Calculated properties

## MgInAlO4 in R3m, +2% uniaxial strain along [1-100]
GGA-PBEsol results
remark: without LO-TO splitting
top zone-centre optical mode: 704 cm-1

## GaP in P63/mmc
rVV10 results
remark: without LO-TO splitting
top zone-centre optical mode: 430 cm-1
measured: GaP (zinc blende, F-43m): highest zone-centre phonon 367 cm⁻¹ (Raman spectroscopy)

## CaZrO₃ in P4mm
GGA-PBEsol results
remark: without LO-TO splitting
top zone-centre optical mode: 595 cm-1

## HfSnO₄ in Cmmm, +3% shear strain between [010] and [001]
GGA-PBE results
remark: without LO-TO splitting
top zone-centre optical mode: 725 cm-1

## MgZn5O6 in R3
SevenNet-0 (machine-learned potential) results
remark: without LO-TO splitting
top zone-centre optical mode: 520 cm-1

## ε-Ti₂N, +3% uniaxial strain along [100]
GFN1-xTB (tight binding) results
remark: without LO-TO splitting
top zone-centre optical mode: 344 cm-1

## cubic WO₃, -1% biaxial strain in the (001) plane
r2SCAN meta-GGA results
remark: without LO-TO splitting
top zone-centre optical mode: 631 cm-1

## ordered In₀.₅Al₀.₅N in I4̄2d, +3.6% biaxial strain in the (001) plane
GGA-PBEsol results
remark: without LO-TO splitting
top zone-centre optical mode: 667 cm-1

## TaMnRhAl in F4̄3m
PET-OMat-S (machine-learned potential) results
remark: without LO-TO splitting
top zone-centre optical mode: 303 cm-1

## RuCoSi₄ in P4/mmm
SevenNet-0 (machine-learned potential) results
remark: without LO-TO splitting
top zone-centre optical mode: 344 cm-1

## WNb₃ in P4/mmm, -0.8% biaxial strain in the (100) plane
GGA-PBEsol results
remark: without LO-TO splitting
top zone-centre optical mode: 247 cm-1

## Ga₂AlAs₃ in Imm2, -2% biaxial strain in the (001) plane
GFN1-xTB (tight binding) results
remark: without LO-TO splitting
top zone-centre optical mode: 340 cm-1

## Sc₂O₂Se in I4̄m2
GGA-PBE results
remark: without LO-TO splitting
top zone-centre optical mode: 569 cm-1

## PbSrTi₂O₆ in Amm2, on the lattice of BaSrTi2O6
GGA-PBEsol results
remark: without LO-TO splitting
top zone-centre optical mode: 699 cm-1

## SrNiOTe in Cmcm
GGA-PBEsol results
remark: without LO-TO splitting
top zone-centre optical mode: 514 cm-1

## rock-salt MgTe
GGA-PBEsol results
remark: without LO-TO splitting
top zone-centre optical mode: 158 cm-1
measured: MgTe (phase not stated): zone-centre TO phonon 235 cm⁻¹ (300 K, Raman spectroscopy)

## AlB2-type MgB2 in P6/mmm
GGA-PBE results
remark: without LO-TO splitting
top zone-centre optical mode: 689 cm-1

## VNiSi in F4̄3m
SevenNet-l3i5 (machine-learned potential) results
remark: without LO-TO splitting
top zone-centre optical mode: 401 cm-1

## ordered Ca₀.₅Sr₀.₅RuO₃ in Fm3̄m
MACE-MPA-0 (machine-learned potential) results
remark: without LO-TO splitting
top zone-centre optical mode: 706 cm-1

## AgCoO₂ in R3̄m, +1.5% uniaxial strain along [0001], other dimensions held
CHGNet 0.3.0+D3(BJ) (machine-learned potential) results
remark: without LO-TO splitting
top zone-centre optical mode: 458 cm-1

## ordered Ge₀.₁₂₅Si₀.₈₇₅ in P4̄m2, -3% biaxial strain in the (001) plane
DFT-LDA results
remark: without LO-TO splitting
top zone-centre optical mode: 534 cm-1

## Nb₃TiO₈ in Cmmm
SevenNet-0 (machine-learned potential) results
remark: without LO-TO splitting
top zone-centre optical mode: 623 cm-1

## NbWSe₄ in P6̄m2, -3.6% biaxial strain in the (0001) plane
GFN1-xTB (tight binding) results
remark: without LO-TO splitting
top zone-centre optical mode: 308 cm-1

## KLi₂BN₂ in I4/mmm, +1.5% biaxial strain in the (110) plane, other dimensions held
DFT-LDA results
remark: without LO-TO splitting
top zone-centre optical mode: 1697 cm-1

## ordered TaGa₀.₅Al₀.₅ in Pmmm
SevenNet-0 (machine-learned potential) results
remark: doubtful: it relaxed to a cell whose proportions differ from the given one's by over 8%; without LO-TO splitting
top zone-centre optical mode: 315 cm-1

## TiN, -0.75% uniaxial strain along [111]
GFN1-xTB (tight binding) results
remark: without LO-TO splitting
top zone-centre optical mode: 286 cm-1

## TiSe2, sheet
GGA-PBE results
remark: without LO-TO splitting
top zone-centre optical mode: 296 cm-1

## ordered Sn₀.₅Ge₀.₂₅Si₀.₂₅O₂ in I4̄
rigid-ion Morse (force field) results
remark: without LO-TO splitting
top zone-centre optical mode: 884 cm-1

## 3R-TaS2 in R3m
r2SCAN+D3(BJ) results
remark: without LO-TO splitting
top zone-centre optical mode: 407 cm-1
measured: TaS2 (2H, P63/mmc): highest zone-centre phonon 404 cm⁻¹ (single crystal, 300 K, Raman spectroscopy)

## PbI₂, free-standing 2D crystal
rSCAN results
remark: without LO-TO splitting
top zone-centre optical mode: 120 cm-1

## CuS in P4₂/mmc, at 20 GPa
PET-MAD-S 1.6 (machine-learned potential) results
remark: without LO-TO splitting
top zone-centre optical mode: 450 cm-1
measured: CuS (P63/mmc): highest zone-centre phonon 475 cm⁻¹ (film, Raman spectroscopy)

## ordered Hf₀.₅Zr₀.₅N in P6̄m2
PET-OMat-S (machine-learned potential) results
remark: without LO-TO splitting
top zone-centre optical mode: 626 cm-1